Simulation summary

Formula & Space group & Theory & Result & lab value \\
\hline
RuSi$_{4}$P$_{4}$ & No. 1 & HSE & theoretical E$_{g}$ (direct) 2.43 eV & - \\
Ge$_{3}$Se$_{4}$ & No. 14 & HSE & theoretical E$_{g}$ (direct) 1.19 eV; theoretical band gap with SOC 0.93 eV & - \\
zinc indium telluride & No. 82 & HSE06+D3 & theoretical E$_{g}$ (direct) 1.83 eV; theoretical band gap with SOC 1.51 eV; D$_{calc}$ 5.99 g cm⁻³; energy relative to competing phases -19 meV atom⁻¹ & smallest direct gap = 1.87 eV (reflectivity), band gap = 1.4 eV (roughly, a direct gap, at an unstated temperature, by optical absorption), density = 5.83 g/cm³ (defect chalcopyrite) \\
BaCdS2 & Pnma & HSE & theoretical E$_{g}$ (direct) 2.64 eV & - \\
silicon phosphide & No. 12 & HSE & theoretical E$_{g}$ (direct) 1.69 eV & SiP (Cmc21): band gap = 1.71 eV \\
Ag$_{2}$ZnGeTe$_{4}$ & No. 82 & HSE & theoretical E$_{g}$ (direct) 0.92 eV; D$_{calc}$ 5.83 g cm⁻³; energy relative to competing phases -14 meV atom⁻¹ & - \\
La$_{3}$N$_{2}$Cl$_{3}$ & No. 63 & HSE & theoretical E$_{g}$ (direct) 2.73 eV; theoretical band gap with SOC 2.25 eV & - \\
Mg$_{5}$Te$_{4}$Se & No. 139 & HSE & theoretical E$_{g}$ (direct) 1.47 eV & - \\
Ca$_{2}$BiF & No. 63 & HSE & theoretical E$_{g}$ (direct) 1.06 eV; theoretical band gap with SOC 0.75 eV & - \\
Ca$_{3}$Zr$_{2}$O$_{7}$ & No. 63 & HSE & theoretical E$_{g}$ (direct) 5.04 eV & - \\
Ag$_{2}$CdSnTe$_{4}$ & No. 121 & HSE & theoretical E$_{g}$ (direct) 0.58 eV & - \\
CuC$_{2}$N$_{2}$H$_{10}$Cl$_{4}$ & No. 14 & HSE & theoretical E$_{g}$ (direct) 2.85 eV & - \\
LiFeGeO4 & Imma & r²SCAN+U & theoretical E$_{g}$ (direct) 1.95 eV & - \\
MnCr$_{2}$O$_{8}$ & No. 147 & HSE06+D3 & theoretical E$_{g}$ (direct) 3.07 eV; D$_{calc}$ 3.32 g cm⁻³; energy relative to competing phases 193 meV atom⁻¹ & - \\
La$_{3}$YO$_{6}$ & No. 148 & HSE & theoretical E$_{g}$ (direct) 5.38 eV; theoretical band gap with SOC 5.37 eV & - \\
ZrVF6 & Fm-3m & HSE & theoretical E$_{g}$ (direct) 3.29 eV & - \\
X2-yttrium monosilicate & - & PBE0 & theoretical E$_{g}$ (direct) 7.21 eV; theoretical band gap with SOC 7.21 eV; D$_{calc}$ 4.42 g cm⁻³; energy relative to competing phases -34 meV atom⁻¹ & optical gap = 6.69 eV (8 K), density = 4.49 g/cm³ (I2/a setting) \\
CaMgTe2 & R-3m & HSE & theoretical E$_{g}$ (direct) 3.17 eV & - \\
BaHf(PO4)2 & C2/m & r²SCAN0 & theoretical E$_{g}$ (direct) 8.08 eV; D$_{calc}$ 4.74 g cm⁻³; energy relative to competing phases -15 meV atom⁻¹ & - \\
CuGa$_{3}$As$_{2}$Se$_{2}$ & No. 115 & HSE & theoretical E$_{g}$ (direct) 1.04 eV & - \\
Sr2SnO4 & P42/ncm & HSE & theoretical E$_{g}$ (direct) 4.64 eV; D$_{calc}$ 5.73 g cm⁻³; energy relative to competing phases -13 meV atom⁻¹ & Sr2SnO4 (Cmce): optical gap = 4.6 eV (roughly, at an unstated temperature, by optical absorption) \\
aluminium arsenate & No. 82 & HSE & theoretical E$_{g}$ (direct) 6.61 eV & - \\
wurtzite InP & P63mc & HSE & theoretical E$_{g}$ (direct) 1.48 eV & InP (P63mc): band gap = 1.42 eV (nanostructure, 300 K, photoluminescence) \\
NaInSe$_{2}$ & No. 166 & HSE & theoretical E$_{g}$ (direct) 2.12 eV & - \\
CuP$_{2}$Se & No. 61 & HSE & theoretical E$_{g}$ (direct) 1.61 eV; theoretical band gap with SOC 1.52 eV & - \\
lead titanium oxide & No. 148 & HSE06+D3 & theoretical E$_{g}$ (direct) 3.54 eV; D$_{calc}$ 6.83 g cm⁻³; energy relative to competing phases 43 meV atom⁻¹ & PbTiO3 (P4mm): density = 7.96 g/cm³ \\
CsLi2(OH)3 & P21/m & HSE & theoretical E$_{g}$ (direct) 6.15 eV & - \\
MgHgF$_{4}$ & No. 15 & HSE & theoretical E$_{g}$ (direct) 4.50 eV; theoretical band gap with SOC 4.18 eV & - \\
monoclinic palladium diselenide & - & r²SCAN & theoretical E$_{g}$ (direct) 0.23 eV & - \\
orthorhombic copper zinc silicon sulfide & - & HSE & theoretical E$_{g}$ (direct) 2.64 eV; D$_{calc}$ 3.95 g cm⁻³; energy relative to competing phases -24 meV atom⁻¹ & smallest direct gap = 3.39 eV (wurtz-stannite, single crystal, E perpendicular to c, extrapolated to 0 K, piezoreflectance), density = 3.94 g/cm³ (orthorhombic wurtz-stannite, observed) \\
CaNbO$_{4}$ & No. 14 & HSEsol & theoretical E$_{g}$ (direct) 3.83 eV; D$_{calc}$ 4.47 g cm⁻³ & - \\
BaTeS$_{3}$ & No. 62 & HSE & theoretical E$_{g}$ (direct) 2.95 eV & - \\